When rhombohedral La2RuSe in #166 is calculated with LDA, the computed band gap is 0.00 eV.
We ran SevenNet-l3i5 (machine-learned potential) on monoclinic K6F4BrCl in #12 and found that its bulk elastic modulus is 19 GPa.
We ran r2SCAN on tetragonal Rb2BeCdAs2 in #115 and found that its computed E_g^dir is 0.857 eV.
We ran HSE06 on Mg4IrCu in I422 (at 5 GPa) and found that its computed band gap is 0.00 eV.
We ran r2SCAN on rhombohedral TiTaAgC in #160 (remark: doubtful) and found that its phonon-limited basal-plane resistivity at 300 K is 36.37 μΩ·cm, its c-axis electron-phonon resistivity at 300 K is 67.31 μΩ·cm, its electron-phonon coupling constant λ is 0.210 and its conduction-electron mean free path at 300 K is 11.74 nm.
We ran rMS-RPBEl on trigonal SnPb3CGe3 in #156 and found that its density of states within about 0.2 eV of the Fermi energy is 0.266 states/eV per atom.
We ran r²SCAN+rVV10+SOC on trigonal WSTe in #164 and found that its cell volume per atom is 21.7 A^3/atom.
We ran r2SCAN on orthorhombic TaRh2 in #65 and found that its a-axis length is 3.912 angstrom, its cell parameter along the b axis is 11.99 angstrom, its c is 3.808 angstrom, its volumetric mass density is 14.38 g/cc, its average nearest-neighbour interatomic distance is 2.686 angstrom and its minimum distance from Ta to its nearest neighbors is 2.653 angstrom.
When cubic NiSn2 in #225 is calculated with LDA, the lowest ω_opt(Γ) (< 0 if imaginary) is 150.1 cm-1.
We ran PBEsol on CaTiNiAs2 in I-4m2 and found that its density of states within about 0.2 eV of the Fermi energy is 0.249 states/eV per atom, its Hill shear modulus is 25.28 GPa, its VRH-averaged elastic modulus E is 68.12 GPa, its elastic constant C11 is 131.4 GPa, its elastic constant C12 is 64.24 GPa and its elastic constant C13 is 54.58 GPa.
When monoclinic Na2Pb2S3 in #12 (uniaxial [001] strain of -0.75%) is calculated with r2SCAN (remark: without LO-TO splitting), the maximum zone-center phonon frequency (no LO-TO splitting) is 262 cm-1.
We ran PBEsol on In6ZnGeN8 in P-42m and found that its computed band gap is 0.00 eV.
We ran PBEsol on cubic Ba3SiO5 in #215 and found that its cell volume per atom is 17.9 A^3/atom. In experiments on Ba3SiO5 (I4/mcm), the volume is 16.62 Å³/atom (diffraction).
We ran PBEsol on rhombohedral BaTiO3 (biaxial ε_∥ = +3%, (10-10) plane) and found that its computed E_g^dir is 2.971 eV. As measured, unstrained BaTiO3 (P4mm) has a smallest direct gap of 3.05 eV (298 K, optical absorption).
When BaSr2Tl3S3Cl3 in Cm (+1% biaxial strain in the (001) plane) is calculated with r2SCAN, the cell volume per atom is 32.7 A^3/atom.
We ran r2SCAN on monoclinic ordered In0.5Ga0.5Se in #11 and found that its cell volume per atom is 31.3 A^3/atom.
When Cd3Nd in Fm-3m is calculated with PBEsol+SOC (remark: not the ground state), the computed band gap is 0.00 eV.
We ran LDA on trigonal SnSi11 in #156 (remark: doubtful: it includes the strain energy of another functional's geometry) and found that its formation energy from the elements is 0.07 eV per atom.
When NiAs-type TiS ([11-20], [1-100] shear strain component = +3%) is calculated with HSE06, the density of states within about 0.2 eV of the Fermi energy is 0.309 states/eV per atom, the Fermi velocity averaged over the Fermi surface is 3.444 10⁵ m/s, the E_strained − E_unstrained is 1.263 meV atom⁻¹ and the σ_shear is 1.463 GPa.
We ran PBEsol on triclinic AgPbF6 in #2 (constrained to the AgSnF6 lattice) (remark: without LO-TO splitting) and found that its maximum zone-center phonon frequency (no LO-TO splitting) is 507 cm-1.
When YAuSn in P63mc is calculated with SCAN+rVV10, the cell volume per atom is 22.8 A^3/atom. As measured, it has a volume of 22.87 Å³/atom (diffraction).
We ran WC on hexagonal PbAgBi in #186 (remark: doubtful: it includes the strain energy of another functional's geometry) and found that its formation energy from the elements is 0.06 eV per atom.
We ran r²SCAN+rVV10 on tetragonal Sc2AgGa in #123 (remark: doubtful) and found that its Fermi velocity averaged over the Fermi surface is 3.535 10⁵ m/s.
When S in P3221 is calculated with r²SCAN+D3(BJ), the lowest ω_opt(Γ) (< 0 if imaginary) is 23.79 cm-1.
When monoclinic RbNaCdO2 in #12 is calculated with PBEsol, the bulk elastic modulus is 43 GPa.
When hexagonal Hf4SnC2As in #187 is calculated with PBEsol, the lowest ω_opt(Γ) (< 0 if imaginary) is 66.91 cm-1, the phonon-limited basal-plane resistivity at 300 K is 13.13 μΩ·cm, the c-axis electron-phonon resistivity at 300 K is 52.42 μΩ·cm, the electron-phonon coupling constant λ is 0.182 and the conduction-electron mean free path at 300 K is 15.60 nm.
We ran LDA on hexagonal ordered GaTe0.5S0.5 in #186 (biaxial ε_∥ = +1.6%, (0001) plane) and found that its cell volume per atom is 25.3 A^3/atom.
We ran PBEsol on monoclinic CaOF in #12 and found that its θ_D from elastic constants is 519.9 K.
When rhombohedral Ga5N2P3 in #160 is calculated with r2SCAN, the formation energy from the elements is -0.32 eV per atom.
We ran HSE06 on Si2SnGe in Cc and found that its a-axis length is 8.174 angstrom, its cell parameter along the b axis is 8.173 angstrom, its c is 7.026 angstrom, its volumetric mass density is 4.293 g/cc, its average nearest-neighbour interatomic distance is 2.434 angstrom and its cell angle beta (conventional cell) is 125.3 °.
We ran MACE-MPA-0 (machine-learned potential) on tetragonal Ti4TaRu3Al2 in #99 and found that its cell volume per atom is 15.4 A^3/atom.
We ran optB88-vdW on trigonal ordered Mg0.5Cd0.5Mn2Te3 in #156 (remark: not the ground state; doubtful: it includes the strain energy of another functional's geometry) and found that its formation energy from the elements is -0.20 eV per atom.